Simulation summary

r2SCAN+rVV10 gives C<sub>10</sub>H<sub>20</sub>Cl<sub>3</sub>NbO<sub>2</sub> (#2) a ΔE<sub>f</sub> of -0.4 eV/atom.
r2SCAN predicts that CuO<sub>8</sub>Tc<sub>2</sub>Tl (#12) has an energy above hull (E<sub>hull</sub>) of 7 meV atom⁻¹, an energy of cohesion of 4.80 eV/atom, a mass per unit volume of 5.02 g/cm^3 and a spin-orbit-corrected formation energy per atom of -1.352 eV/atom.
r2SCAN gives Al<sub>2</sub>MoTi<sub>5</sub> (#139) a calculated energy gap of 0.0 eV.
r2SCAN gives GeLiO<sub>5</sub>Ta (#15) an effective electron mass at 4° to the c direction of 0.65 m₀, an electron eff. mass (4° off the (100) normal) of 1.7 m₀ and a m<sub>e</sub>* along b of 4.1 m₀.
r2SCAN predicts that Au<sub>7</sub>Sb<sub>3</sub> (#71) has a perceptual lightness L* of 91, a CIE 1976 a* coordinate of 0.00, a CIELAB b* of 2 and a chroma in the CIE L*a*b* colour space of 2.
r2SCAN predicts that K<sub>2</sub>O<sub>4</sub>Rb<sub>2</sub>Ru (#12) has an O 2p PDOS per atom integrated over occupied states of 5.0 and an oxygen 2p band centre (filled states only, valence band top at zero) of -2.55 eV.
r2SCAN+U gives MgV4O8 (Pm) a single-crystal elastic constant C46 of -4.6 GPa.
r2SCAN gives AsSc<sub>2</sub>Se (#123) a zz component of the As electric-field-gradient tensor in its principal axis system of 0.42 ×10²¹ V/m², an EFG asymmetry parameter η at the As site of 0.00, an As quadrupolar coupling magnitude of 3.14 MHz, a highest NQR transition frequency for As of 1.57 MHz, a zz component of the Se electric-field-gradient tensor in its principal axis system of -1.02 ×10²¹ V/m² and an EFG asymmetry parameter η at the Se site of 0.00.
r2SCAN+rVV10 predicts that ordered GeSe<sub>0.5</sub>S<sub>0.5</sub> (#160) has an average Ge Bader charge of 0.73 e, an average Se Bader charge of -0.64 e and an average S Bader charge of -0.81 e.
r2SCAN predicts that CaMgPd<sub>4</sub>Sn<sub>2</sub> (#166) (remark: metallic, and in good metals electrons carry most of the heat) has a ratio of bulk to shear moduli (K/G) of 2.30, a longitudinal wave speed c<sub>L</sub> of 3.83 km s⁻¹, a transverse acoustic velocity of 2.01 km s⁻¹, an average sound speed v<sub>avg</sub> of 2.25 km s⁻¹, a Debye temperature (Θ<sub>D</sub>) of 254 K and a κ<sub>ph</sub>,min of 0.63 W/m·K.
r2SCAN predicts that Li3PbF7 (Cm) has a Pb 6s PDOS per atom integrated over occupied states of 0.8, a lead 6s band centre (filled states only, valence band top at zero) of -6.21 eV, a Pb 6p PDOS per atom integrated over occupied states of 0.7, a lead 6p band centre (filled states only, valence band top at zero) of -3.09 eV, a F 2p PDOS per atom integrated over occupied states of 5.6 and a fluorine 2p band centre (filled states only, valence band top at zero) of -1.56 eV.
r2SCAN predicts that C<sub>4</sub>Ca<sub>2</sub>Co<sub>3</sub>Fe<sub>2</sub> (#69) has a logarithmic derivative of the magnetic moment with respect to volume of 5.14 and a bulk modulus of elasticity of 194 GPa.
r2SCAN predicts that AlNaSe<sub>2</sub> (#140) has a basal-plane hole effective mass of 0.69 m₀ and an effective hole mass along the crystallographic c axis of 2.2 m₀.
r2SCAN+rVV10 predicts that GeS (#87) has a m*<sub>DOS</sub> (electrons) of 2.5 m₀, an effective density of states in the conduction band at 300 K of 9.8e+19 per cm³, a CB1–CB2 separation of 0.51 eV, an effective mass of a hole (m*<sub>h</sub>) of 1.2 m₀, a hole density-of-states effective mass of 5.5 m₀ and a 300 K effective density of valence-band states N<sub>V</sub> of 3.3e+20 per cm³. Experimentally, GeS (orthorhombic layered, Pnma) has a hole mass of 1.59 m_e (along b, 77 K, ARPES).
r2SCAN+rVV10 shifted to the HSE06 gap gives CeK<sub>4</sub>Pr<sub>3</sub>S<sub>8</sub> (#166) (remark: 4f levels left out) an optical absorption edge at 1 μm⁻¹ (direct transitions only) of 5.16 eV, a calculated optical absorption onset relative to E<sub>g</sub> of 2.30 eV, an optical absorption edge at 10 μm⁻¹ (direct transitions only) of 5.28 eV, an α<sub>dir</sub>(589 nm) of 0.00 per μm and a limiting efficiency of a 0.5-micrometre-thick solar cell based on the direct absorption spectrum of 2.4 %.
r2SCAN+rVV10 predicts that C5H11F4N2P (P-1) has a m*<sub>DOS</sub> (electrons) of 2.0 m₀, an effective density of states in the conduction band at 300 K of 7e+19 per cm³, a CB1–CB2 separation of 0.28 eV, an effective mass of a hole (m*<sub>h</sub>) of 5.8 m₀, a hole density-of-states effective mass of 9.1 m₀ and a 300 K effective density of valence-band states N<sub>V</sub> of 6.9e+20 per cm³.